DFT results

Zr5Ge3 in P6_3/mcm by DFT (r2SCAN) => αV/3 at room temperature 7.8 10⁻⁶/K, mean CLTE, 300 K to 1000 K 8.2 10⁻⁶/K, direction-averaged linear thermal expansivity at room temperature from a full quasi-harmonic calculation 8.1 10⁻⁶/K, thermal expansivity due to electrons 0.1 10⁻⁶/K, Grüneisen parameter γ at room temperature 1.49, thermal pressure coefficient at room temperature 3.0 MPa/K
zinc-blende BeS in F-43m by DFT (r2SCAN) => αV/3 at room temperature 6.6 10⁻⁶/K, mean CLTE, 300 K to 1000 K 8.9 10⁻⁶/K, direction-averaged linear thermal expansivity at room temperature from a full quasi-harmonic calculation 6.8 10⁻⁶/K, Grüneisen parameter γ at room temperature 0.91, thermal pressure coefficient at room temperature 1.9 MPa/K, volumetric expansion from zero-point vibrations relative to the static lattice 1.04 % of volume
2H-MoS2 by r²SCAN+rVV10 => αV/3 at room temperature 6.7 10⁻⁶/K, mean CLTE, 300 K to 1000 K 7.4 10⁻⁶/K, direction-averaged linear thermal expansivity at room temperature from a full quasi-harmonic calculation 7.0 10⁻⁶/K, Grüneisen parameter γ at room temperature 0.36, thermal pressure coefficient at room temperature 0.68 MPa/K, volumetric expansion from zero-point vibrations relative to the static lattice 0.39 % of volume [measured: linear thermal expansion coefficient 5.84 10⁻⁶/K (hexagonal, polycrystal, 300 to 810 K, pellet, 95% dense)]
chalcopyrite MgSiAs2 in I-42d by DFT (r2SCAN) => αV/3 at room temperature 5.0 10⁻⁶/K, mean CLTE, 300 K to 1000 K 5.8 10⁻⁶/K, direction-averaged linear thermal expansivity at room temperature from a full quasi-harmonic calculation 5.1 10⁻⁶/K, Grüneisen parameter γ at room temperature 0.61, thermal pressure coefficient at room temperature 0.95 MPa/K, volumetric expansion from zero-point vibrations relative to the static lattice 0.47 % of volume
Heusler Ru2MnGa in Fm-3m by DFT (r2SCAN) => αV/3 at room temperature 9.1 10⁻⁶/K, mean CLTE, 300 K to 1000 K 9.9 10⁻⁶/K, direction-averaged linear thermal expansivity at room temperature from a full quasi-harmonic calculation 9.6 10⁻⁶/K, thermal expansivity due to electrons 0.2 10⁻⁶/K, Grüneisen parameter γ at room temperature 2.05, thermal pressure coefficient at room temperature 6.0 MPa/K
C49 HfSi2 by DFT (r2SCAN) => αV/3 at room temperature 8.7 10⁻⁶/K, mean CLTE, 300 K to 1000 K 9.5 10⁻⁶/K, direction-averaged linear thermal expansivity at room temperature from a full quasi-harmonic calculation 9.0 10⁻⁶/K, thermal expansivity due to electrons 0.1 10⁻⁶/K, Grüneisen parameter γ at room temperature 1.49, thermal pressure coefficient at room temperature 3.4 MPa/K [measured: linear thermal expansion coefficient 8.6 10⁻⁶/K (298 K)]
YCuS2 in P212121 by DFT (r2SCAN) => αV/3 at room temperature 15.1 10⁻⁶/K, direction-averaged linear thermal expansivity at room temperature from a full quasi-harmonic calculation 16.9 10⁻⁶/K, Grüneisen parameter γ at room temperature 1.84, thermal pressure coefficient at room temperature 3.5 MPa/K, volumetric expansion from zero-point vibrations relative to the static lattice 0.58 % of volume, volume V at room temperature 20.33 Å^3/atom [measured: YCuS2 (Pnma): volume 21.06 Å³/atom (diffraction)]
LaRhIn in P-62m by DFT (r2SCAN) => αV/3 at room temperature 14.2 10⁻⁶/K, mean CLTE, 300 K to 1000 K 14.4 10⁻⁶/K, direction-averaged linear thermal expansivity at room temperature from a full quasi-harmonic calculation 15.8 10⁻⁶/K, Grüneisen parameter γ at room temperature 2.14, thermal pressure coefficient at room temperature 3.8 MPa/K, volumetric expansion from zero-point vibrations relative to the static lattice 0.30 % of volume
NdIr2B2 in Fddd by DFT (r2SCAN) => αV/3 at room temperature 5.8 10⁻⁶/K, mean CLTE, 300 K to 1000 K 6.7 10⁻⁶/K, direction-averaged linear thermal expansivity at room temperature from a full quasi-harmonic calculation 6.0 10⁻⁶/K, Grüneisen parameter γ at room temperature 1.52, thermal pressure coefficient at room temperature 3.5 MPa/K, volumetric expansion from zero-point vibrations relative to the static lattice 0.44 % of volume
ZrCoSi in Pnma by DFT (r2SCAN) => αV/3 at room temperature 7.7 10⁻⁶/K, mean CLTE, 300 K to 1000 K 8.2 10⁻⁶/K, direction-averaged linear thermal expansivity at room temperature from a full quasi-harmonic calculation 8.0 10⁻⁶/K, thermal expansivity due to electrons -0.1 10⁻⁶/K, Grüneisen parameter γ at room temperature 1.43, thermal pressure coefficient at room temperature 3.6 MPa/K
β-Ta in P4_2/mnm by DFT (r2SCAN) => αV/3 at room temperature 5.3 10⁻⁶/K, mean CLTE, 300 K to 1000 K 5.5 10⁻⁶/K, direction-averaged linear thermal expansivity at room temperature from a full quasi-harmonic calculation 5.5 10⁻⁶/K, Grüneisen parameter γ at room temperature 1.48, thermal pressure coefficient at room temperature 3.3 MPa/K, volumetric expansion from zero-point vibrations relative to the static lattice 0.15 % of volume [measured: Ta (Im-3m): linear thermal expansion coefficient 6.7 10⁻⁶/K (273 to 773 K), Grüneisen parameter 1.64 (300 K, thermodynamic value)]
BaZn2Sn2 in P4/nmm by DFT (r2SCAN) => αV/3 at room temperature 18.1 10⁻⁶/K, direction-averaged linear thermal expansivity at room temperature from a full quasi-harmonic calculation 19.9 10⁻⁶/K, thermal expansivity due to electrons 0.1 10⁻⁶/K, Grüneisen parameter γ at room temperature 1.69, thermal pressure coefficient at room temperature 2.7 MPa/K, volumetric expansion from zero-point vibrations relative to the static lattice 0.43 % of volume
ordered Sn0.75Ge0.25O2 in Immm by DFT (r2SCAN) => αV/3 at room temperature 4.4 10⁻⁶/K, mean CLTE, 300 K to 1000 K 5.8 10⁻⁶/K, direction-averaged linear thermal expansivity at room temperature from a full quasi-harmonic calculation 4.5 10⁻⁶/K, Grüneisen parameter γ at room temperature 1.01, thermal pressure coefficient at room temperature 2.7 MPa/K, volumetric expansion from zero-point vibrations relative to the static lattice 0.66 % of volume
eta-carbide-type Ti4Cu2O by DFT (r2SCAN) => αV/3 at room temperature 8.7 10⁻⁶/K, mean CLTE, 300 K to 1000 K 9.6 10⁻⁶/K, direction-averaged linear thermal expansivity at room temperature from a full quasi-harmonic calculation 9.0 10⁻⁶/K, Grüneisen parameter γ at room temperature 1.51, thermal pressure coefficient at room temperature 4.2 MPa/K, volumetric expansion from zero-point vibrations relative to the static lattice 0.57 % of volume
SrPd2Si2 in I4/mmm by DFT (r2SCAN) => αV/3 at room temperature 13.6 10⁻⁶/K, direction-averaged linear thermal expansivity at room temperature from a full quasi-harmonic calculation 14.8 10⁻⁶/K, Grüneisen parameter γ at room temperature 1.88, thermal pressure coefficient at room temperature 4.0 MPa/K, volumetric expansion from zero-point vibrations relative to the static lattice 0.54 % of volume, volume V at room temperature 18.77 Å^3/atom
Ag3Mg2SbO6 in P3_112 by DFT (r2SCAN) => αV/3 at room temperature 8.6 10⁻⁶/K, mean CLTE, 300 K to 1000 K 10.3 10⁻⁶/K, direction-averaged linear thermal expansivity at room temperature from a full quasi-harmonic calculation 9.0 10⁻⁶/K, Grüneisen parameter γ at room temperature 1.17, thermal pressure coefficient at room temperature 2.9 MPa/K, volumetric expansion from zero-point vibrations relative to the static lattice 0.83 % of volume
ordered Ba0.5Sr0.5O in R-3m by DFT (r2SCAN) => αV/3 at room temperature 13.8 10⁻⁶/K, mean CLTE, 300 K to 1000 K 14.5 10⁻⁶/K, direction-averaged linear thermal expansivity at room temperature from a full quasi-harmonic calculation 14.9 10⁻⁶/K, Grüneisen parameter γ at room temperature 1.70, thermal pressure coefficient at room temperature 3.4 MPa/K, volumetric expansion from zero-point vibrations relative to the static lattice 0.58 % of volume
MnCu7 in Fm-3m by DFT (r2SCAN) => αV/3 at room temperature 15.5 10⁻⁶/K, mean CLTE, 300 K to 1000 K 16.2 10⁻⁶/K, direction-averaged linear thermal expansivity at room temperature from a full quasi-harmonic calculation 17.0 10⁻⁶/K, Grüneisen parameter γ at room temperature 2.04, thermal pressure coefficient at room temperature 6.7 MPa/K, volumetric expansion from zero-point vibrations relative to the static lattice 0.60 % of volume
Mn in I-43m by DFT (r2SCAN) => αV/3 at room temperature 17.9 10⁻⁶/K, mean CLTE, 300 K to 1000 K 18.6 10⁻⁶/K, direction-averaged linear thermal expansivity at room temperature from a full quasi-harmonic calculation 19.1 10⁻⁶/K, thermal expansivity due to electrons -0.1 10⁻⁶/K, Grüneisen parameter γ at room temperature 1.22, thermal pressure coefficient at room temperature 3.4 MPa/K [measured: linear thermal expansion coefficient 22 10⁻⁶/K (complex bcc, 293 K), Grüneisen parameter 2.42 (expansion)]
Zn4B6O12S in I-43m by DFT (r2SCAN) => αV/3 at room temperature 3.2 10⁻⁶/K, mean CLTE, 300 K to 1000 K 5.3 10⁻⁶/K, direction-averaged linear thermal expansivity at room temperature from a full quasi-harmonic calculation 3.3 10⁻⁶/K, Grüneisen parameter γ at room temperature 0.74, thermal pressure coefficient at room temperature 1.8 MPa/K, volumetric expansion from zero-point vibrations relative to the static lattice 0.96 % of volume
tetragonal BaO2 by DFT (r2SCAN) => αV/3 at room temperature 24.0 10⁻⁶/K, Grüneisen parameter γ at room temperature 2.47, thermal pressure coefficient at room temperature 5.3 MPa/K, volumetric expansion from zero-point vibrations relative to the static lattice 0.96 % of volume, volume V at room temperature 17.01 Å^3/atom, theoretical density at a temperature of 300 K 5.51 g/cm3 [measured: volume 16.52 Å³/atom (diffraction), density 5.43 g/cm³ (tetragonal)]
schiavinatoite (NbBO4) by DFT (r2SCAN) => αV/3 at room temperature 3.4 10⁻⁶/K, mean CLTE, 300 K to 1000 K 4.9 10⁻⁶/K, direction-averaged linear thermal expansivity at room temperature from a full quasi-harmonic calculation 3.4 10⁻⁶/K, Grüneisen parameter γ at room temperature 0.97, thermal pressure coefficient at room temperature 2.7 MPa/K, volumetric expansion from zero-point vibrations relative to the static lattice 0.73 % of volume
V5Sb4 in I4/m by DFT (r2SCAN) => αV/3 at room temperature 11.3 10⁻⁶/K, direction-averaged linear thermal expansivity at room temperature from a full quasi-harmonic calculation 11.6 10⁻⁶/K, thermal expansivity due to electrons -0.3 10⁻⁶/K, Grüneisen parameter γ at room temperature 1.08, thermal pressure coefficient at room temperature 2.1 MPa/K, volumetric expansion from zero-point vibrations relative to the static lattice 0.47 % of volume
Nb4O5 in P42/nmc by DFT (r2SCAN) => αV/3 at room temperature 5.5 10⁻⁶/K, mean CLTE, 300 K to 1000 K 6.7 10⁻⁶/K, direction-averaged linear thermal expansivity at room temperature from a full quasi-harmonic calculation 5.7 10⁻⁶/K, Grüneisen parameter γ at room temperature 1.49, thermal pressure coefficient at room temperature 4.0 MPa/K, volumetric expansion from zero-point vibrations relative to the static lattice 0.57 % of volume
β-ZnP2 in P2_1/c by DFT (r2SCAN) => αV/3 at room temperature 7.0 10⁻⁶/K, mean CLTE, 300 K to 1000 K 8.0 10⁻⁶/K, direction-averaged linear thermal expansivity at room temperature from a full quasi-harmonic calculation 7.2 10⁻⁶/K, Grüneisen parameter γ at room temperature 0.86, thermal pressure coefficient at room temperature 1.5 MPa/K, volumetric expansion from zero-point vibrations relative to the static lattice 0.56 % of volume
full-Heusler Ni2HfSn in Fm-3m by DFT (r2SCAN) => αV/3 at room temperature 13.4 10⁻⁶/K, mean CLTE, 300 K to 1000 K 13.8 10⁻⁶/K, direction-averaged linear thermal expansivity at room temperature from a full quasi-harmonic calculation 14.8 10⁻⁶/K, thermal expansivity due to electrons 0.1 10⁻⁶/K, Grüneisen parameter γ at room temperature 2.50, thermal pressure coefficient at room temperature 6.7 MPa/K
Zr5ZnSb3 in P6_3/mcm by DFT (r2SCAN) => αV/3 at room temperature 9.2 10⁻⁶/K, mean CLTE, 300 K to 1000 K 9.6 10⁻⁶/K, direction-averaged linear thermal expansivity at room temperature from a full quasi-harmonic calculation 9.6 10⁻⁶/K, thermal expansivity due to electrons 0.1 10⁻⁶/K, Grüneisen parameter γ at room temperature 1.74, thermal pressure coefficient at room temperature 3.3 MPa/K
Mg2Mo3O8 in P63mc by r²SCAN+U => αV/3 at room temperature 5.8 10⁻⁶/K, mean CLTE, 300 K to 1000 K 7.3 10⁻⁶/K, direction-averaged linear thermal expansivity at room temperature from a full quasi-harmonic calculation 5.9 10⁻⁶/K, Grüneisen parameter γ at room temperature 1.09, thermal pressure coefficient at room temperature 2.9 MPa/K, volumetric expansion from zero-point vibrations relative to the static lattice 0.75 % of volume
Ta5Ni4P4 in I4/m by DFT (r2SCAN) => αV/3 at room temperature 7.6 10⁻⁶/K, mean CLTE, 300 K to 1000 K 8.3 10⁻⁶/K, direction-averaged linear thermal expansivity at room temperature from a full quasi-harmonic calculation 8.0 10⁻⁶/K, Grüneisen parameter γ at room temperature 1.93, thermal pressure coefficient at room temperature 5.4 MPa/K, volumetric expansion from zero-point vibrations relative to the static lattice 0.40 % of volume
rhombohedral LaAlO3 in R-3c by DFT (r2SCAN) => αV/3 at room temperature 8.0 10⁻⁶/K, mean CLTE, 300 K to 1000 K 9.6 10⁻⁶/K, direction-averaged linear thermal expansivity at room temperature from a full quasi-harmonic calculation 8.3 10⁻⁶/K, Grüneisen parameter γ at room temperature 1.64, thermal pressure coefficient at room temperature 4.7 MPa/K, volumetric expansion from zero-point vibrations relative to the static lattice 0.80 % of volume [measured: linear thermal expansion coefficient 10 10⁻⁶/K (pseudocubic perovskite, single crystal)]
YBi2Cu2O4Se2 in I4/mmm by r²SCAN+rVV10 => αV/3 at room temperature 12.4 10⁻⁶/K, mean CLTE, 300 K to 1000 K 13.2 10⁻⁶/K, direction-averaged linear thermal expansivity at room temperature from a full quasi-harmonic calculation 13.2 10⁻⁶/K, Grüneisen parameter γ at room temperature 1.18, thermal pressure coefficient at room temperature 2.6 MPa/K, volumetric expansion from zero-point vibrations relative to the static lattice 0.56 % of volume
half-Heusler TiFeSb by DFT (r2SCAN) => αV/3 at room temperature 10.0 10⁻⁶/K, mean CLTE, 300 K to 1000 K 10.6 10⁻⁶/K, direction-averaged linear thermal expansivity at room temperature from a full quasi-harmonic calculation 10.5 10⁻⁶/K, Grüneisen parameter γ at room temperature 1.37, thermal pressure coefficient at room temperature 3.0 MPa/K, volumetric expansion from zero-point vibrations relative to the static lattice 0.45 % of volume